SnGe₂SiO₈ (Pm); MACE-MPA-0 (machine-learned potential) (remark: doubtful: the cell and its end members may not have kept one structure); mixing enthalpy with respect to P2/m Ge₃SiO₈ and P2/m Sn₃SiO₈ 27.40 meV per atom
WMo (C2/m), substitutional vanadium on the tungsten site (next to 4 Mo and 4 W), 1 of 12 replaced; DFT (PBEsol); substitution energy E_sub -0.5 eV
MoPt2-type VNi₂; DFT (PBEsol); V/N 11 Å3/atom; vs measured: volume = 11.57 Å³/atom (diffraction)
2H delafossite silver aluminum oxide, Cd_Al defect, 1 of 8 replaced; DFT (LDA) (remark: doubtful: it includes the strain energy of another functional's geometry); substitution energy E_sub 8.1 eV
(1 0 0)-oriented Ga₂AsCl surface (Pmn2₁), 7.9 Å thin film; DFT (PBEsol); separation of the film's two opposite outermost atomic planes 6.921 Å
Si2CGe (R3m), As substituting for C (site 2 of 2), 1 in 8; GFN1-xTB (tight binding); density of states within about 0.4 eV of the Fermi energy 0.112 states/eV per atom
TiWGe2Si2 (C2); DFT (PBEsol); shortest interatomic distance 2.510 Å
(101̄1)-oriented Hf₂N₂Se surface (P3̄m1), 8.4 Å thin film; vdW-DF (remark: doubtful: it includes the strain energy of another functional's geometry); surface energy γ 2.0 J m⁻²
nickel antimony sulfide (P2₁3); PET-OMat-S (machine-learned potential); ΔEf -0.3 eV atom⁻¹
Al3PAs2 (Cc), (010) surface, 6.0 Å film; DFT (PBEsol); calculated bandgap 0.2 eV
SrCa₅SnGeO₂ (Amm2); SevenNet-0 (machine-learned potential); bulk modulus K 53 GPa
WSSe (R3m), sheet, 1 layer; rSCAN (remark: doubtful); E_vac − E_VBM 5.3 eV
SnSi2 (I-4m2), (100) surface, 8.2 Å film, hydrogen-capped; DFT (PBEsol); electron affinity χ 3.7 eV
Hf₃TiO₈ (I4̄2m); DFT (LDA); V/N 10 Å3/atom
HfZr₃Ti₂N₆ (Cm), V_N (q = 0) defect (next to 2 Hf, 2 Ti and 2 Zr), 36-atom cell, μi = μi(pure element); SevenNet-0 (machine-learned potential); ΔEf 2.9 eV
RuAl2 (I4/mmm), (100) surface, 12.5 Å film; hybrid DFT (HSE06); calculated bandgap 0.0 eV; vs measured: bulk RuAl2 (Fddd): band gap = 0.3 eV (polycrystal, 95% dense, Arrhenius fit of resistivity above 500 K)